Task: estimate the DFT-r2SCAN result for rhombohedral Ti3Ni7B2 [R-3m, #166].
Answer: average volume per atom 11 Å³ per atom

Q: What does DFT-PBE give for ScZr3 [Pm-3m]?
A: The average volume per atom is 23 Å³ per atom.

Task: estimate the r2SCAN+rVV10 result for rhombohedral CrVS3 [R3c, #161].
Answer: average volume per atom 17 Å³ per atom

Task: estimate the HSE06+D3 result for rhombohedral LaOF [R-3m].
Answer: average volume per atom 15 Å³ per atom
In experiments on LaOF (R-3m), the volume is 15.96 Å³/atom (diffraction).

Q: What does r2SCAN+U give for monoclinic Ag2TiF7 [P21, #4]?
A: The average volume per atom is 14 Å³ per atom.

Task: estimate the r2SCAN+U result for triclinic Fe5Nb2O12 [P1, #1].
Answer: average volume per atom 11 Å³ per atom

Task: estimate the DFT-r2SCAN result for hexagonal CaCoOS [P63mc, #186].
Answer: average volume per atom 17 Å³ per atom

Task: estimate the r2SCAN+rVV10 result for tetragonal Ba2As [I-42d, #122].
Answer: average volume per atom 41 Å³ per atom
Experimentally, Ba2As (I4/mmm) has a volume of 38.07 Å³/atom (diffraction).

Q: What does DFT-r2SCAN give for tetragonal NpCo2Ge2 [I4/mmm, #139]?
A: The average volume per atom is 16 Å³ per atom.

Task: estimate the DFT-r2SCAN result for cubic perovskite CsCaCl3.
Answer: average volume per atom 32 Å³ per atom

Q: What does r2SCAN+U give for tetragonal Rb5Mn3F14 [I4/mmm, #139]?
A: The average volume per atom is 18 Å³ per atom.

Task: estimate the DFT-r2SCAN result for hexagonal YbCuBi [P63mc, #186].
Answer: average volume per atom 23 Å³ per atom

Task: estimate the HSEsol result for monoclinic Rb2CuRhCl6 [Cc, #9] (NSP calculation).
Answer: average volume per atom 24 Å³ per atom

Q: What does DFT-HSE06 give for cubic LiClO4 [P-43m, #215]?
A: The average volume per atom is 12 Å³ per atom.
In the lab, LiClO4 (Pnma) shows a volume of 11.91 Å³/atom (173 K, diffraction).

Task: estimate the DFT-r2SCAN result for orthorhombic YPdZn2 [Pmmn, #59].
Answer: average volume per atom 19 Å³ per atom

Task: estimate the r2SCAN+rVV10 result for tetragonal TaNbS [P4/nmm, #129].
Answer: average volume per atom 17 Å³ per atom